First-principles data

* hexagonal vanadium diboride: WC lowest q = 0 optical phonon frequency ν_opt (minus sign if imaginary) 477.3 cm⁻¹
* SiGe (R-3m, rhombohedral): optB88-vdW Voigt–Reuss–Hill shear modulus 55.44 GPa, Hill-averaged Young's modulus 132.0 GPa, elastic tensor component C11 152.6 GPa, elastic tensor component C12 35.02 GPa, elastic tensor component C13 26.35 GPa
* AlTa2C3 (Cmcm, orthorhombic): PET-OMat-S (machine-learned potential) bulk modulus 272 GPa
* w-boron nitride: GGA-PBE ε(0) 6.8; vs expt.: BN (phase not stated): static permittivity 7.1
* orthorhombic PtSi (Pnma), +2% uniaxial strain along [010]: GGA-PBE V/N 15.5 A^3/atom; vs expt.: unstrained PtSi (Pnma): volume 14.79 Å³/atom (diffraction)
* LiCoOS (R3m, rhombohedral), pressure: 8 GPa: GGA-PBEsol V/N 10.1 A^3/atom
* W2MoSi6 (Fmmm, orthorhombic), uniaxial strain ε = +1.6% along [010]: DFT-LDA mean density of states in a window of roughly ±0.2 eV centred on EF 0.109 states/eV per atom
* Ni2AuAg (C2/m), spins ferromagnetic: r2SCAN+rVV10 magnetization M 0.31 Bohr magnetons per atom
* Cr2Tl (I4/mmm, tetragonal), +3% equibiaxial strain in (001): r²SCAN mean density of states in a window of roughly ±0.2 eV centred on EF 0.881 states/eV per atom, mean Fermi speed 3.202 10⁵ m/s, strain energy per atom 19.02 meV per atom, average in-plane stress (tensile positive) 6.771 GPa
* InGaS2 (P-6m2, hexagonal): PBE+D3(BJ) lowest q = 0 optical phonon frequency ν_opt (minus sign if imaginary) 22.00 cm⁻¹
* PtNiAl3 (P3m1), -1.5% biaxial strain in the (11-20) plane: r²SCAN V/N 14.5 A^3/atom
* ScGa2AlO6 (R3): GGA-PBE θD^el 648.0 K
* RbCdSb (P4/nmm, tetragonal), at the lattice parameters of KCdSb: PET-OMAD-S (machine-learned potential) elastic tensor component C44 7.68 GPa, Poisson's ratio (Voigt–Reuss–Hill average) 0.324, longitudinal sound speed in the polycrystalline material 2.884 km s⁻¹, polycrystalline shear wave velocity 1.470 km s⁻¹, θD^el 156.1 K
* CeRhIn5 (P4/mmm, tetragonal), -2.4% equibiaxial strain in (001): GGA-PBE V/N 23.3 A^3/atom
* RuIrAgCu (P3m1): MACE-MPA-0 (machine-learned potential) elastic tensor component C44 37.86 GPa, Poisson's ratio (Voigt–Reuss–Hill average) 0.332, longitudinal sound speed in the polycrystalline material 4.382 km s⁻¹, polycrystalline shear wave velocity 2.197 km s⁻¹, θD^el 300.5 K
* NbW2Mo (P2/m, monoclinic), -1% equibiaxial strain in (001): r²SCAN mean density of states in a window of roughly ±0.2 eV centred on EF 0.390 states/eV per atom, mean Fermi speed 7.926 10⁵ m/s, strain energy per atom 4.579 meV per atom, average in-plane stress (tensile positive) -4.427 GPa
* lithium aluminum selenide (R-3m, rhombohedral): mBJ theoretical lowest direct band-gap energy E_dir 2.807 eV; vs expt.: LiAlSe2 (Pna21): band gap 3.6 eV (powder, optical band gap)
* Mg3ZnO4 (R-3m, rhombohedral), pressure: 6 GPa: GGA-PBEsol theoretical lowest direct band-gap energy E_dir 3.524 eV
* HfGe (F-43m, cubic): PET-OMAD-S (machine-learned potential) V/N 27.2 A^3/atom
* Zn2SSe (P3m1), at 2 GPa: HSE theoretical lowest direct band-gap energy E_dir 2.845 eV
* NbFe6Si6 (P6/mmm, hexagonal), at the lattice parameters of NbFe6Ge6: vdW-DF-cx magnetization M 0.60 Bohr magnetons per atom
* KCdSb (P4/nmm, tetragonal): GGA-PBEsol bulk modulus 25 GPa
* rock-salt PbSe (Fm-3m): GGA-PBEsol Poisson's ratio (Voigt–Reuss–Hill average) 0.263, longitudinal sound speed in the polycrystalline material 3.361 km s⁻¹, polycrystalline shear wave velocity 1.906 km s⁻¹, θD^el 207.0 K; vs expt.: Poisson's ratio 0.29 (300 K, from measured sound speeds, ultrasonic pulse-echo), longitudinal speed of sound 3.2 km/s (300 K, ultrasonic pulse-echo), transverse speed of sound 1750 m/s, or 1.75 km/s (300 K, ultrasonic pulse-echo), Debye temperature 138 K (200 K, calorimetric)
* AlInB2Sb4 (P-4m2, tetragonal), -1% equibiaxial strain in (110): GGA-PBE a 4.067 Å, lattice constant c 24.14 Å, theoretical density 5.413 g/cm3, average nearest-neighbor distance 2.460 Å, minimum first-shell distance around In 2.775 Å, distance from In to its farthest first-shell neighbor 2.777 Å
* HgCdOSe (P3m1, trigonal), at the lattice parameters of HgZnOSe: GGA-PBEsol average nearest-neighbor distance 2.233 Å, mean bond length between the Cd site and its 3 nearest neighbours 2.158 Å
* PdPtNi (P3m1): GGA-PBEsol V/N 13.5 A^3/atom
* K5CuSb2 (R-3m, rhombohedral), +2.4% equibiaxial strain in (0001): vdW-DF-cx me* 0.19 mₑ
* Li2TaNbO6 (R-3, rhombohedral), pressure: 6 GPa: GGA-PBEsol me* 0.63 mₑ
* Tb4Ru6CoGe6 (Im-3m, cubic): GGA-PBE formation enthalpy -0.55 eV atom⁻¹
* CaCuF4 (I4/mcm, tetragonal): GGA-PBEsol V/N 12.4 A^3/atom; vs expt.: volume 12.43 Å³/atom (diffraction)
* In2Ga4AlP7 (Imm2, orthorhombic): PET-OMat-S+D3(BJ) (machine-learned potential) θD^el 380.2 K
* fluorite-type nickel disilicide, pressure: 9 GPa: r²SCAN theoretical bandgap energy 0.00 eV